First-principles data

With hybrid DFT (HSE06), we obtain for Y3SbO6 [Ibca] a calculated direct gap E_g^dir of 3.22 eV, a calculated E_gap with SO coupling of 3.14 eV, a D_calc of 5.34 g/cm3 and a formation energy with respect to competing phases of 165 meV per atom.
Experiment gives InAs (wurtzite, P63mc) a band gap of 0.44 eV (nanostructure, 300 K, polarized photocurrent spectroscopy). With hybrid DFT (HSE06), we obtain for wurtzite indium arsenide [P63mc] a calculated direct gap E_g^dir of 0.39 eV and a calculated E_gap with SO coupling of 0.27 eV.
Calculations on the (01-13) surface of La4Ir9Si2 [P-3m1] with r²SCAN+rVV10 yield a surface formation energy of 2.09 J/m2.
Calculations on Ba3Sc2O5Cl2 [I4/mmm] with r²SCAN+U ΔSCF, scaled to measurement yield an est. first 4f-to-5d transition energy of Ce(III) in absorption of 3.49 eV.
Calculations on the (100) surface of gallium monoxide [Pbca] (on: cation) with DFT (r2SCAN) yield a H2O adsorption energy (ΔE_ads) at a cationic metal or metalloid center of -1.19 eV, a NH3 adsorption energy (ΔE_ads) at a cationic metal or metalloid center of -1.36 eV and a H2O adsorption energy minus NH3 adsorption energy on a metal/metalloid cation of 0.17 eV.
Calculations on the (010) surface of Ba3La4Ge13 [Cmcm] with DFT (r2SCAN) yield a work function of 1.75 eV.
With DFT (r2SCAN), we obtain for Mg7Zn5O12 [P4/mmm] a shear modulus G of 108 GPa and an elastic modulus (E) of 269 GPa.
With DFT (r2SCAN), we obtain for the (0001) surface of Mn2FeN3 [P63/mmc] (remark: on (0001), O next to Mn, H to N) an adsorption energy ΔE_ads of H2O dissociated into neighboring fragments, calculated with r2SCAN of -0.81 eV.
With DFT (r2SCAN), we obtain for GaAlAs2O8 [P-1] a mean atomic volume of 9.1 Å³/atom.
With DFT (r2SCAN), we obtain for KTi6Ru6Al2Bi2 [P-4m2] a shear modulus G of 55 GPa and an elastic modulus (E) of 135 GPa.
In the lab, CdSe (P63mc) shows a volume of 28.05 Å³/atom (diffraction). Calculations on cadmium selenide [P63/mmc] with r²SCAN+rVV10 yield a mean atomic volume of 27.1 Å³/atom.
Calculations on Sr8Pd [Fm-3m] with DFT (PBEsol) yield a bulk modulus B_0 of 14 GPa.
Calculations on LiAl5O2N4 [Pmc21] with DFT (r2SCAN) yield a formation energy of -2.06 eV atom⁻¹.
Calculations on Ti2Ga5Ge [P-4m2] with DFT (r2SCAN) yield a net spin moment of 0.00 μ_B/atom.
Calculations on Sr2Si3O8 [P21/c] with hybrid DFT (HSE06) yield a calculated electronic band gap of 6.12 eV.
With DFT (r2SCAN), we obtain for the (201) surface of Nb3GaSi5 [C2] a surface formation energy of 1.94 J/m2.
Calculations on cesium monoantimonide [Cmcm] with HSE06+D3 yield a formation energy of -0.51 eV atom⁻¹.
With r²SCAN+U+rVV10, we obtain for PbNi2Re2TeO14 [P3] a calculated electronic band gap of 2.50 eV.
Calculations on BaLa3Al4O12 [Im-3m] with DFT (r2SCAN) (remark: the magnetic order is undecided) yield a largest atomic magnetic moment of 0.08 μB, a magnetic polarization J of 0.05 T, an abs(P(E_F)) of 75 % and an energy advantage of parallel spin alignment over the best alternative arrangement of 1 meV per magnetic atom.
With DFT (r2SCAN), we obtain for Fe6Co6Si5Te3 [P-6] a D_calc of 6.88 g/cm3, a formation energy with respect to competing phases of 299 meV per atom, a cohesion energy of 4.36 eV atom⁻¹ and a Fermi-level density of states of 0.48 per eV per atom.
With DFT (r2SCAN), we obtain for Nb6PtCd [Pm-3] a shear modulus G of 78 GPa and an elastic modulus (E) of 205 GPa.
Calculations on the (001) surface of LiIn2AsTe2 [P-4m2] (against: TiO2) with r²SCAN+rVV10 yield a semilocal ionization energy of 4.38 eV and a semilocal EA of 3.43 eV.
With DFT (r2SCAN), we obtain for the (20-21) surface of InAlS3 [P61] (remark: may be polar) a surface formation energy of 0.56 J/m2.
With DFT (r2SCAN), we obtain for the (101) surface of MnFeSi2 [P21] a surface formation energy of 1.75 J/m2.